DFT results

TaW3C4 [P-6m2], (11-20) surface
functional: DFT (r2SCAN)
surface energy γ: 3.57 J/m2

tetragonal CuAu [No. 141]
functional: DFT (r2SCAN)
compression modulus: 158 GPa
measured: CuAu (alloy, Fm-3m): bulk modulus 163 GPa ((C11+2C12)/3 from measured elastic constants)

orthorhombic Ru4Si3 (102) [No. 62]
functional: DFT (r2SCAN)
surface energy γ: 2.30 J/m2

inverse spinel Mg2TiO4 [No. 74]
functional: HSE06 with spin-orbit coupling where it matters, over all directions
m_e*: 1.64 m₀

trigonal Na2Li7Mg3Au6In3Sn3 [No. 156]
functional: r2SCAN+rVV10
weighted surface energy γ̄ (Wulff shape): 0.61 J/m2
dominant facet family's share of the equilibrium crystal shape (ECS) area: 51 %
particle flatness (Wulff model): 2.01
elongation of the equilibrium crystal habit: 1
sphericity of the equilibrium crystal shape: 0.81
formation energy of a 5 nm nanoparticle: -0.366 eV/atom

orthorhombic KPdNb3O9 [No. 30]
functional: DFT (r2SCAN)
theoretical E_gap: 1.04 eV

trigonal NaLi11CuAu5Sn6 [No. 156]
functional: r2SCAN+rVV10
V/N: 16.9 Å3/atom

monoclinic CdGe3O7 (001) [No. 5]
functional: DFT (r2SCAN)
surface energy γ: 0.62 J/m2

tetragonal LiCd2AlTe4 [No. 82]
functional: DFT (r2SCAN)
compression modulus: 35 GPa

Ti3ON3 [I-43m]
functional: DFT (r2SCAN)
elongation of the equilibrium crystal habit: 1
particle flatness (Wulff model): 1
dominant facet family's share of the equilibrium crystal shape (ECS) area: 75 %
weighted surface energy γ̄ (Wulff shape): 1.16 J/m2
formation energy of a 5 nm nanoparticle: -1.970 eV/atom
sphericity of the equilibrium crystal shape: 0.88

monoclinic Ca7Ag16CdTe16 [No. 10]
functional: HSEsol
theoretical E_gap: 0.97 eV

monoclinic RbCrTiO4 [No. 11]
functional: DFT (r2SCAN)
weighted surface energy γ̄ (Wulff shape): 0.69 J/m2
dominant facet family's share of the equilibrium crystal shape (ECS) area: 40 %
particle flatness (Wulff model): 1.63
elongation of the equilibrium crystal habit: 1.11
sphericity of the equilibrium crystal shape: 0.85
formation energy of a 5 nm nanoparticle: -2.647 eV/atom